DFT results

Crystal & Space group & System & Method & Result & experiment \\
\hline
anosovite-type tantalum(V) nitride & - & - & PBEsol & unit cell dimension a 3.881 Å; length of lattice vector b 10.21 Å; lattice parameter c 10.23 Å; density ρ 10.03 g/cm³; average nearest-neighbor distance ⟨d_NN⟩ 1.995 Å; average distance from Ta to its 6 nearest neighbors 2.081 Å & a = 3.886, b = 10.212, c = 10.262 Å (diffraction, on the paper's own axes), density 9.85 g/cm³ \\
TiCoSi & Pnma, orthorhombic & (100)-oriented surface, 6.1 Å thick film & PBE & average nearest-neighbor distance ⟨d_NN⟩ 2.311 Å; extent of the slab's atomic coordinates along the surface normal 5.843 Å; minimum atomic pair distance r_min 2.196 Å & - \\
ordered In₀.₅Ga₀.₅Sb & Cm, monoclinic & neutral gallium vacancy, 36-atom supercell & PBEsol & average outward relaxation of the first-neighbor shell around the defect -0.168 Å; maximum displacement of a host atom from its unrelaxed position 0.782 Å & - \\
HfTiO4 & Pc & (010) surface, 15.8 Å film & PBEsol & E_vac − E_VBM 7.94 eV & - \\